crystal  space group  expt.  functional  result
In3Au7  P-1  In3Au7 (P-3): volume 18.32 Å³/atom (diffraction)  r2SCAN  volume 19.8 Å³/atom
Fe6OF11  Cm  -  r2SCAN+U  electron density of states mass 27 m_e; effective density of conduction states at 300 K 3.5e+21 per cm³; distance to the next conduction band of its spin 0.01 eV; hole density of states mass 25 m_e; effective density of valence states at 300 K 3.2e+21 per cm³; distance to the next valence band of its spin 0.02 eV
In2Pd2Sc  R-3m  -  r2SCAN  states at the Fermi level 0.32 per eV per atom
C5H7N9  Pc  -  r2SCAN+rVV10  gap slope with pressure -174 meV/GPa; calculated gap slope with log volume 2.55 eV; calculated least direct gap slope with log volume 2.28 eV; hydrostatic bulk modulus 14.6 GPa